Cr2 Hg1 Se4 (Fd3̄m, #227)
functional: r²SCAN
bulk modulus B0: 72 GPa
experiment: bulk modulus = 77.7 GPa (powder, high-pressure equation of state)